{"formula": "PbAl2ZrO6", "sg": "R32", "xc": "HSE06@PBE", "computed minimum direct energy gap [eV]": 4.395}
{"formula": "AuCu7O4", "sg": "P2/m", "xc": "B3LYP", "computed minimum direct energy gap [eV]": 2.229}
{"formula": "Sc3Al2InN6", "sg": "C2/m", "case": "+1.5% (001) biaxial strain", "xc": "PBE0", "computed minimum direct energy gap [eV]": 2.697}
{"formula": "Ag2CuSn", "sg": "Pm", "case": "+3.6% uniaxial strain along [010]", "xc": "DFT-PBE", "distance from Ag to its farthest first-shell neighbor [angstrom]": 3.091, "mean ε_trans [%]": -1.327}
{"formula": "Cr2WMoN4", "sg": "P3m1", "case": "-3.6% biaxial strain in the (0001) plane, other dimensions held", "xc": "DFT-PBE", "remark": "doubtful", "near-Fermi-level density of states (DOS, window half-width ≈ 0.4 eV) [states/eV per atom]": 0.531}
{"formula": "HfSiC2", "sg": "P63mc", "case": "+1.6% biaxial strain parallel to (0001), zero out-of-plane strain", "xc": "DFT-HSE06", "computed minimum direct energy gap [eV]": 2.027}
{"formula": "Ca2ZnN2", "sg": "I4/mmm", "xc": "GLLB-SC", "harmonic average of the effective mass of holes over crystal directions [m_e]": 1.233}
{"formula": "ordered Ta0.5Nb0.5P", "sg": "Cm", "xc": "DFT-PBEsol", "lowest optical phonon frequency at Γ (imaginary shown as negative) [1/cm]": 134.7}
{"formula": "Ba2AlTaO6", "sg": "Fm-3m", "case": "starting from the C2/m structure", "xc": "DFT-PBEsol", "structural energy difference relative to the Fm-3m form [meV atom⁻¹]": 0.01, "VRH Poisson's ratio": 0.252, "aggregate compressional wave velocity V_P [km s⁻¹]": 6.406, "polycrystalline transverse sound velocity [km s⁻¹]": 3.690, "θ_D^el [K]": 525.6}
{"formula": "NaZn2Ge2", "sg": "I4/mmm", "case": "at 0.5 GPa", "xc": "r²SCAN+D3(BJ)", "near-Fermi-level density of states (DOS, window half-width ≈ 0.2 eV) [states/eV per atom]": 0.193}
{"formula": "ordered NbSe1.5Te0.5", "sg": "P3m1", "case": "at 4 gigapascals", "xc": "LAK", "near-Fermi-level density of states (DOS, window half-width ≈ 0.2 eV) [states/eV per atom]": 0.895}
{"formula": "RuNi2Si6", "sg": "P-3m1", "xc": "AM05", "computed E_gap [eV]": 0.00}
{"formula": "AuB3P3", "sg": "Pm", "xc": "DFT-PBE", "near-Fermi-level density of states (DOS, window half-width ≈ 0.2 eV) [states/eV per atom]": 0.162}
{"formula": "cubic Li3Bi", "xc": "r²SCANh", "computed minimum direct energy gap [eV]": 1.988}
{"formula": "Zr2Cu", "sg": "I4/mcm", "xc": "LAK", "remark": "doubtful: it includes the strain energy of another functional's geometry", "enthalpy of formation [eV per atom]": -0.01, "observed": "Zr2Cu (I4/mmm): formation enthalpy = -33 kJ/mol, or -0.114 eV per atom (by calorimetry)"}
{"formula": "orthorhombic BaTiO3", "xc": "revPBE", "computed minimum direct energy gap [eV]": 2.937, "observed": "BaTiO3 (tetragonal, P4mm): smallest direct gap = 3.05 eV (single crystal, 298 K, from k^2 extrapolation, optical absorption edge)"}
{"formula": "HfCrN2", "sg": "P4/mmm", "xc": "PET-OMat-S (machine-learned potential)", "remark": "without LO-TO splitting", "highest-frequency Γ mode without LO–TO splitting [1/cm]": 515}
{"formula": "Ga2InP2Sb", "sg": "P3m1", "xc": "PET-OMAD-S (machine-learned potential)", "volume [Å³/atom]": 24.5}
{"formula": "trigonal PtBi2", "sg": "P31m", "case": "-1% (0001) biaxial strain", "xc": "PET-MAD-S 1.6 (machine-learned potential)", "elastic strain energy [meV atom⁻¹]": 1.259, "mean in-plane normal stress in the tension-positive convention [GPa]": -0.789}
{"formula": "Sr2HfTiO6", "sg": "I4/m", "xc": "CHGNet 0.3.0 (machine-learned potential)", "volume [Å³/atom]": 13.1}
{"formula": "AuAg12In3", "sg": "Pmmm", "case": "+1.6% uniaxial strain along [010]", "xc": "LAK", "near-Fermi-level density of states (DOS, window half-width ≈ 0.4 eV) [states/eV per atom]": 0.273}
{"formula": "ilmenite-type LiTaO3", "sg": "R-3", "xc": "DFT-PBE", "remark": "without LO-TO splitting", "highest-frequency Γ mode without LO–TO splitting [1/cm]": 762}
{"formula": "MgPb", "sg": "P4/mmm", "case": "+3.6% biaxial strain parallel to (001), zero out-of-plane strain", "xc": "SevenNet-0 (machine-learned potential)", "remark": "doubtful: it relaxed to a cell whose proportions differ from the given one's by over 8%; without LO-TO splitting", "highest-frequency Γ mode without LO–TO splitting [1/cm]": 111}
{"formula": "LiDyPd4", "sg": "F-43m", "case": "-2.25% (001) biaxial strain", "xc": "PET-OMat-S (machine-learned potential)", "elastic strain energy [meV atom⁻¹]": 7.189, "mean in-plane normal stress in the tension-positive convention [GPa]": -3.058}
{"formula": "Sb", "sg": "P63/mmc", "xc": "MS2", "average band velocity magnitude at E_F [10⁵ m/s]": 10.90, "structural energy difference relative to the R-3m form [meV atom⁻¹]": 124.8}
{"formula": "Cd5HgS6", "sg": "Cm", "xc": "AM05", "computed E_gap [eV]": 0.96}
{"formula": "GaBN2", "sg": "P3m1", "xc": "r²SCAN+rVV10", "computed E_gap [eV]": 1.11}
{"formula": "Cs6MnSb3", "sg": "P21/m", "xc": "DFT-PBE", "magnetic moment per atom [μ_B/atom]": 0.40}
{"formula": "GeSSe", "sg": "P3m1", "xc": "DFT (LDA)", "bulk modulus B_0 [GPa]": 47}
{"formula": "CuGeO2", "sg": "Cmc21", "case": "-2% (001) biaxial strain", "xc": "DFT-PBE", "a-axis length [angstrom]": 3.880, "b lattice parameter [angstrom]": 5.270, "unit cell dimension c [angstrom]": 9.335, "ρ [g/cm³]": 5.852, "avg. NN distance r_NN [angstrom]": 1.935, "shortest Cu nearest-neighbour distance [angstrom]": 1.979}
{"formula": "Zr4PtSi3", "sg": "Pm", "xc": "MACE-MPA-0 (machine-learned potential)", "enthalpy of formation [eV per atom]": -0.95}
{"formula": "Ge5S4Se", "sg": "I4/mmm", "xc": "revTPSS", "remark": "doubtful: it includes the strain energy of another functional's geometry", "enthalpy of formation [eV per atom]": -0.23}